DFT results

HSE06 predicts that 2H-SnS2 has a calculated band gap of 2.3 eV. Experimentally, it has a band gap of 2.28 eV (single crystal, 300 K, indirect, XPS and IPES).
r2SCAN predicts that Pb3O4 (Pbam) has a calculated band gap of 1.4 eV. As measured, Pb3O4 (P42/mbc) has a band gap of 2.1 eV (powder, optical).